Simulation summary

Task: estimate the rev-vdW-DF2 result for iron dichloride (No. 12) (remark: not the ground state).
Answer: lattice parameter a 6.214 Å, unit-cell edge length b 3.444 Å, cell length c 6.132 Å, ρ 3.410 g/cm^3, average nearest-neighbour interatomic distance 2.449 Å and β (conventional cell) 109.8 deg
Experimentally, FeCl2 (CdCl2 type, R-3m) has a density of 3.16 g/cm³ (artificial material).

Q: What does vdW-DF give for MgCdGe2P4 (No. 82) (+1.2% biaxial strain in the (001) plane)?
A: The average electron effective mass is 0.14 m0.

Q: What does LDA give for MoSnS3Se (No. 156) (on the lattice of VSnS3Se) (remark: doubtful)?
A: The density of states within about 0.2 eV of the Fermi energy is 0.192 states/eV per atom.

Task: estimate the GFN1-xTB (tight binding) result for GaAl3P2As2 (No. 6) (+2% biaxial strain in the (001) plane, other dimensions held).
Answer: energy relative to the unstrained structure 8.221 meV per atom and mean biaxial stress (tension positive) 2.810 GPa

Task: estimate the LDA result for Ba3O2S (No. 139).
Answer: atomic volume 24.5 Å³/atom

Task: estimate the r2SCAN result for titanium(III) nitride (+1.5% biaxial strain in the (001) plane).
Answer: atomic volume 9.7 Å³/atom
In experiments on unstrained TiN (Fm-3m), the volume is 9.51 Å³/atom (diffraction).

Q: What does PBEsol give for FeCoO2 (No. 123) (-0.75% biaxial strain in the (001) plane) (remark: not the ground state)?
A: The density of states within about 0.2 eV of the Fermi energy is 0.922 states/eV per atom, the average electron speed at the Fermi level is 1.474 10⁵ m/s, the spin polarization P close to the Fermi level is -71.93 %, the largest single-site spin moment (m_max) is 3.692 μ_B, the energy relative to the unstrained structure is 1.011 meV per atom and the mean biaxial stress (tension positive) is -2.142 GPa.

Task: estimate the r2SCAN result for Pb4C3Ge (No. 115) (at 4 GPa).
Answer: dilatation ΔV/V -4.871 %

Q: What does PBEsol give for RuSnS4 (No. 65)?
A: The atomic volume is 19.9 Å³/atom.

Task: estimate the PBEsol result for InGaAlP3 (No. 156) (remark: doubtful).
Answer: static dielectric constant ε0 12.5

Q: What does PBE give for TaNbMo2P4 (No. 44)?
A: The atomic volume is 15.2 Å³/atom.

Task: estimate the PET-OMAD-S (machine-learned potential) result for Zr5Al2C3 (No. 166) (+3% uniaxial strain along [11-20]).
Answer: atomic volume 16.4 Å³/atom

Task: estimate the PBE+U result for LiFe3F7 (No. 15).
Answer: lattice parameter a 12.50 Å, unit-cell edge length b 7.172 Å, cell length c 7.523 Å and β (conventional cell) 125.2 deg

Task: estimate the LAK result for L10-ordered MnGa (+1.5% biaxial strain in the (001) plane).
Answer: magnetic moment 1.55 Bohr magnetons per atom

Q: What does WC give for IrCu2 (No. 164) (remark: doubtful: it includes the strain energy of another functional's geometry)?
A: The formation energy from the elements is 0.07 eV/atom.

Q: What does PBE give for W2ReO9 (No. 65)?
A: The atomic volume is 14.0 Å³/atom.

Task: estimate the PET-OMat-S (machine-learned potential) result for CoPtPd2Si4 (No. 6) (remark: without LO-TO splitting).
Answer: highest optical phonon frequency at Γ 415 1/cm

Task: estimate the PBE result for CaPd2As2 (I4/mmm).
Answer: atomic volume 19.5 Å³/atom

Task: estimate the r2SCAN result for SrSiCO (P3m1) (remark: doubtful: it includes the strain energy of another functional's geometry).
Answer: formation energy from the elements 0.05 eV/atom

Task: estimate the PBE result for Nb4C2PS (P-6m2).
Answer: atomic volume 13.7 Å³/atom

Task: estimate the r²SCAN+D3(BJ) result for CuBiTe2 (No. 62).
Answer: average electron effective mass 0.30 m0

Task: estimate the PBE result for SnSi2O6 (No. 21).
Answer: atomic volume 16.4 Å³/atom

Q: What does GFN1-xTB (tight binding) give for B2NP (No. 160) (+1.5% biaxial strain in the (0001) plane)?
A: The lowest optical-branch frequency at the BZ center (negative for an imaginary mode) is 280.7 1/cm.

Q: What does PBE give for WTaGeSi3 (No. 99) (+2.25% shear strain between [100] and [001])?
A: The electronic density of states at the Fermi level N(EF) is 0.222 states/eV per atom.

Q: What does SevenNet-l3i5 (machine-learned potential) give for PbCdSeTe (No. 38)?
A: The atomic volume is 30.8 Å³/atom.

Task: estimate the r2SCAN result for Fe2Ni5 (R-3m).
Answer: magnetic moment 1.29 Bohr magnetons per atom

Q: What does PBE give for Ge3Pb5O8 (Imm2)?
A: The average electron effective mass is 0.35 m0.

Task: estimate the PBEsol result for epsilon-Fe2N-type tungsten hemicarbide.
Answer: ρ 17.04 g/cm^3, average nearest-neighbour interatomic distance 2.092 Å, lattice parameter a 5.201 Å, cell length c 4.737 Å and shortest distance between tungsten and a neighbouring atom 2.087 Å
Experiment gives it a = 5.184, c = 4.721 Å (ε-Fe2N type, powder, quenched from 2370-2670 K, neutron diffraction). Experiment gives W2C (hexagonal) a density of 17.15 g/cm³ (X-ray).

Task: estimate the r2SCAN result for LiTa2O5 (No. 62) (remark: doubtful: a missing or small moment may come from starting with too little spin, or none).
Answer: density of states within about 0.4 eV of the Fermi energy 0.302 states/eV per atom

Task: estimate the CHGNet 0.3.0+D3(BJ) (machine-learned potential) result for LiBiV4O12 (No. 2) (remark: without LO-TO splitting).
Answer: highest optical phonon frequency at Γ 812 1/cm

Q: What does PBEsol give for a two-dimensional (2D) nanosheet of molybdenum(IV) telluride (-1.5% biaxial strain in its plane)?
A: The theoretical bandgap is 0.00 eV.

Q: What does HSE06 give for ScAlN2 (No. 156) (+0.75% uniaxial strain along [0001])?
A: The theoretical bandgap is 4.46 eV.